First-principles data

Within DFT-r2SCAN, ordered Zr$_{0.5}$Ti$_{0.5}$Si (space group Pmmm) (at 2 GPa) (remark: doubtful: the k-mesh, or the interpolation on it, may be too coarse) is found to have an electronic DOS in a window of about ±0.2 eV centered on the Fermi energy of 0.446 states/eV per atom and a mean magnitude of the group velocity on the Fermi surface of 5.247 10⁵ m/s.
Within DFT-PBEsol, CoRh (space group Cmmm) is found to have an electronic DOS in a window of about ±0.2 eV centered on the Fermi energy of 1.654 states/eV per atom, a mean magnitude of the group velocity on the Fermi surface of 3.081 10⁵ m/s, a spin polarization near E$_{F}$ of -47.52 % and a largest on-site spin moment of 1.880 Bohr magnetons.
CaC2-type lanthanum dicarbide (+0.8% uniaxial strain along [001]) was studied in DFT-PBE, where its electronic DOS in a window of about ±0.2 eV centered on the Fermi energy equals 0.355 states/eV per atom, its mean magnitude of the group velocity on the Fermi surface equals 7.012 10⁵ m/s, its strain-induced change in total energy equals 1.133 meV atom⁻¹ and its uniaxial normal stress (compression negative) equals 2.532 GPa.
Within DFT-PBE, a sheet of PbSnSe3 is found to have an electronic DOS in a window of about ±0.2 eV centered on the Fermi energy of 0.331 states/eV per atom.
Within DFT-PBE, rock salt europium sulfide (-1.6% uniaxial strain along [111]) (remark: doubtful) is found to have an electronic DOS in a window of about ±0.2 eV centered on the Fermi energy of 0.729 states/eV per atom and a spin polarization near E$_{F}$ of 82.75 %.
ordered Ba$_{0.5}$Sr$_{0.5}$Si$_{2}$ (space group I$\bar{4}$m2) (+0.75% biaxial strain in the (001) plane) was studied in DFT-PBE, where its electronic DOS in a window of about ±0.2 eV centered on the Fermi energy equals 0.301 states/eV per atom.
Within revTPSS, Ga2TeS (space group R-3m) (+1% biaxial strain in the (10-10) plane) is found to have an electronic DOS in a window of about ±0.2 eV centered on the Fermi energy of 0.445 states/eV per atom and a mean magnitude of the group velocity on the Fermi surface of 8.082 10⁵ m/s.
Fe$_{2}$MnNi$_{3}$ (space group P4/mmm) (-1% biaxial strain in the (001) plane) was studied in DFT-PBEsol, where its electronic DOS in a window of about ±0.2 eV centered on the Fermi energy equals 1.019 states/eV per atom, its spin polarization near E$_{F}$ equals 20.74 %, its largest on-site spin moment equals 2.435 Bohr magnetons, its strain-induced change in total energy equals 2.495 meV atom⁻¹ and its half-trace of the in-plane stress tensor (compression negative) equals -3.440 GPa.
ordered NiSi$_{0.25}$Ge$_{0.75}$ (space group Pm) (-1.6% biaxial strain in the (100) plane) was studied in DFT-r2SCAN, where its electronic DOS in a window of about ±0.2 eV centered on the Fermi energy equals 0.266 states/eV per atom.
Within DFT-PBEsol, SrRuO3 (space group Imma) (+3% shear strain between [010] and [100]) is found to have an electronic DOS in a window of about ±0.2 eV centered on the Fermi energy of 0.489 states/eV per atom, a spin polarization near E$_{F}$ of -20.27 %, a largest on-site spin moment of 0.966 Bohr magnetons, a strain-induced change in total energy of 0.382 meV atom⁻¹ and a τ of 0.609 GPa. When unstrained SrRuO3 (Pnma) is measured, the ordered moment is 1.4 μB (for Ru, neutron powder diffraction).
Li$_{2}$Mg (space group Fd$\bar{3}$m) (+2% biaxial strain in the (001) plane, other dimensions held) was studied in DFT (LDA), where its electronic DOS in a window of about ±0.2 eV centered on the Fermi energy equals 0.529 states/eV per atom, its strain-induced change in total energy equals 2.908 meV atom⁻¹ and its half-trace of the in-plane stress tensor (compression negative) equals 1.179 GPa.
Within DFT-PBE, InO$_{2}$Ta (space group R$\bar{3}$m) is found to have an electronic DOS in a window of about ±0.2 eV centered on the Fermi energy of 0.442 states/eV per atom and a mean magnitude of the group velocity on the Fermi surface of 5.982 10⁵ m/s.
AlPt (space group R$\bar{3}$m) was studied in DFT-r2SCAN, where its electronic DOS in a window of about ±0.2 eV centered on the Fermi energy equals 0.253 states/eV per atom, its mean magnitude of the group velocity on the Fermi surface equals 10.29 10⁵ m/s and its ΔE relative to P213 equals 283.8 meV atom⁻¹.
GePd$_{3}$Y (space group P4mm) (+3% biaxial strain in the (001) plane, other dimensions held) was studied in DFT-PBE, where its electronic DOS in a window of about ±0.2 eV centered on the Fermi energy equals 0.596 states/eV per atom, its strain-induced change in total energy equals 18.61 meV atom⁻¹ and its half-trace of the in-plane stress tensor (compression negative) equals 5.051 GPa.
Within DFT-PBEsol, tungsten triselenide (space group P4/nmm) (remark: doubtful) is found to have an electronic DOS in a window of about ±0.2 eV centered on the Fermi energy of 0.323 states/eV per atom.
Within DFT-PBEsol, Li$_{3}$S$_{2}$Se (space group P4/mmm) (at 20 GPa) is found to have an electronic DOS in a window of about ±0.2 eV centered on the Fermi energy of 0.225 states/eV per atom.
Within DFT-PBEsol, Mn2CuAl (space group Pmmm) (+2.25% shear strain between [010] and [100]) is found to have an electronic DOS in a window of about ±0.2 eV centered on the Fermi energy of 0.805 states/eV per atom, a mean magnitude of the group velocity on the Fermi surface of 3.136 10⁵ m/s, a spin polarization near E$_{F}$ of -36.03 %, a largest on-site spin moment of 2.625 Bohr magnetons and a strain-induced change in total energy of 2.497 meV atom⁻¹.
C$_{3}$Ta$_{2}$V (space group Immm) (+1.2% biaxial strain in the (001) plane) was studied in DFT-r2SCAN, where its electronic DOS in a window of about ±0.2 eV centered on the Fermi energy equals 0.439 states/eV per atom, its strain-induced change in total energy equals 6.307 meV atom⁻¹ and its half-trace of the in-plane stress tensor (compression negative) equals 7.864 GPa.
Within RPBE, alpha-nickel(II) sulfide (space group P6$_{3}$/mmc) (-1% biaxial strain in the (0001) plane) is found to have an electronic DOS in a window of about ±0.2 eV centered on the Fermi energy of 0.683 states/eV per atom, a mean magnitude of the group velocity on the Fermi surface of 3.332 10⁵ m/s, a strain-induced change in total energy of 1.818 meV atom⁻¹ and a half-trace of the in-plane stress tensor (compression negative) of -1.927 GPa.
L10 NiFe (space group P4/mmm) was studied in DFT-PBE, where its electronic DOS in a window of about ±0.2 eV centered on the Fermi energy equals 0.633 states/eV per atom, its mean magnitude of the group velocity on the Fermi surface equals 4.852 10⁵ m/s, its spin polarization near E$_{F}$ equals -51.35 % and its largest on-site spin moment equals 2.827 Bohr magnetons. Experiment gives Fe0.5Ni0.5 (alloy, Fm-3m) an ordered moment of 2.6 μB (for Fe, neutron diffraction and magnetometry).
Ga$_{2}$NP (space group P3m1) (on the lattice of Al2NP) was studied in rSCAN, where its electronic DOS in a window of about ±0.2 eV centered on the Fermi energy equals 0.057 states/eV per atom.
body-centered cubic tungsten was studied in revPBE, where its electronic DOS in a window of about ±0.2 eV centered on the Fermi energy equals 0.456 states/eV per atom and its mean magnitude of the group velocity on the Fermi surface equals 8.016 10⁵ m/s.
C$_{3}$GeSi$_{4}$ (space group P3m1) (at 1.5 GPa) was studied in DFT-PBE, where its electronic DOS in a window of about ±0.2 eV centered on the Fermi energy equals 0.223 states/eV per atom.
Within WC, BrKNi$_{2}$P (space group I4mm) is found to have an electronic DOS in a window of about ±0.2 eV centered on the Fermi energy of 0.703 states/eV per atom.